{"formula": "CdTaS₂", "sg": "P6₃/mmc, #194", "xc": "r2SCAN+rVV10", "E_form [eV atom⁻¹]": -0.94}
{"formula": "Li₇O₂BrCl₂", "sg": "I4/mmm, #139", "xc": "r2SCAN, of the electrons alone, at long wavelengths", "index of refraction": 1.744, "optical birefringence": 0.009}
{"formula": "LaNiN", "sg": "P42/mmc", "xc": "phonons alone in PBEsol, at 300 K", "electron mean free path λ (300 K) [nm]": 5.2}
{"formula": "Ti₂H₃", "sg": "P4₂/mcm, #132", "xc": "DFT-r2SCAN", "mean screening shift of the Ti 2p3/2 core level [eV]": -0.03}
{"formula": "LiAl(CN2)2", "sg": "I-42d", "xc": "r2SCAN+D4", "magnetic moment [Bohr magnetons per atom]": 0.00}
{"formula": "SrAuGe", "sg": "P6̄m2, #187", "xc": "DFT-r2SCAN", "magnetic moment [Bohr magnetons per atom]": 0.00}
{"formula": "Y₂AlTaO₇", "sg": "P2₁, #4", "xc": "DFT-r2SCAN", "V/N [Å³/atom]": 11.7}
{"formula": "SrPtP", "sg": "P6₃/mmc, #194", "xc": "DFT-PBEsol", "square-wire resistivity ρ (w = 8 nm, T = 300 K) [μΩ-cm]": 32.2}
{"formula": "Tb2PbC", "sg": "P63/mmc", "xc": "DFT-PBEsol", "V/N [Å³/atom]": 22.6}
{"formula": "BiSbI₄Cl₂", "sg": "C2/m, #12", "xc": "r2SCAN+D4", "calculated E_gap [eV]": 1.67}
{"formula": "ThAg2As2", "sg": "R-3m", "xc": "DFT-HSE06", "static k value": 25.1}
{"formula": "Ca₂Mg₂WSb₂O₁₂", "sg": "C2/m, #12", "xc": "DFT-r2SCAN", "V/N [Å³/atom]": 13.1}
{"formula": "LiV₂O₆H", "sg": "P2/c, #13", "xc": "r2SCAN+rVV10", "V/N [Å³/atom]": 10.0}
{"formula": "wurtzite GaSb", "xc": "DFT-HSE06", "calculated direct band gap [eV]": 0.74, "measured": "GaSb (P63mc): band gap = 0.84 eV (nanostructure, monochromated valence EELS onset)"}
{"formula": "Sr₂RuH₆", "sg": "Fm3̄m, #225", "xc": "DFT-HSE06", "calculated E_gap [eV]": 3.66}
{"formula": "ZrTi₃Hg₅", "sg": "I4mm, #107", "xc": "r2SCAN+rVV10", "density ρ [g/cm3]": 11.89, "ΔE vs. competing phases [meV per atom]": 16, "atomisation energy per atom [eV atom⁻¹]": 2.88, "density of states at the Fermi energy [per eV per atom]": 0.61}